DFT results

- TlMg (#166): DFT-r2SCAN volume per atom 26 Å³ per atom; vs lab value: TlMg (Pm-3m): volume = 23.88 Å³/atom (diffraction)
- GaNiCe (#189): DFT-PBEsol magnetization M 0.0 μB per atom
- RhTaTe₂ (#156): DFT-r2SCAN mass per unit volume 8.35 g/cc, decomposition energy ΔEd (compound minus competing phases) -5 meV atom⁻¹, cohesive energy Ec 4.99 eV per atom
- OsPrGe (#129), (001) slab: DFT-r2SCAN surface formation energy 0.5 J m-2
- BaPdSe₂O₆ (#12): DFT-r2SCAN mass per unit volume 4.84 g/cc, decomposition energy ΔEd (compound minus competing phases) 3 meV atom⁻¹, cohesive energy Ec 4.21 eV per atom
- Rh₃ScRa₂ (#71): DFT-r2SCAN formation energy from the elements -0.3 eV per atom
- xenotime yttrium phosphate: DFT-r2SCAN hole self-trapping energy 0.53 eV, hole polaron level depth (ε_pol − E_VBM) 1.68 eV
- Sr2CuO2Cl (R-3m), (0001) surface: r2SCAN+rVV10 E_vac − E_VBM 5.6 eV
- Sc2OsTl (Fm-3m): r2SCAN+rVV10 formation energy from the elements -0.3 eV per atom
- InP doped to 10^16.72 cm⁻³ with zinc and grown at 1000 °C with the anion chemical potential a fraction 0.48 of the way from the anion-poor to the anion-rich limit: VASP (PBEsol with hybrid band edges) (remark: in holes, at the solubility limit) log₁₀ of the upper limit on doping in cm⁻³ 18.88
- Me3GeNHMe at 200 °C: B3LYP-D3(BJ) reaction energy on oxide -0.66 eV
- Li4TeI2 (R-3m): DFT-r2SCAN ε∞ (r2SCAN) 3.56
- TlRh₃B (#221): DFT-PBE formation energy from the elements -0.2 eV per atom
- Ru Σ7(213̄0) grain boundary with B: DFT-PBE ΔE_seg -2.01 eV per solute, embrittling potency -0.429 eV per solute, E_seg (weakest-bound solute) -2.01 eV, excess volume per GB area ΔV/A 0.380 angstrom
- Nd2BeTiO6 (C2/m): DFT-r2SCAN (remark: 4f moments left out) magnetization M 0.0 μB per atom
- ScPa₉ (#129): DFT-PBEsol volume per atom 24 Å³ per atom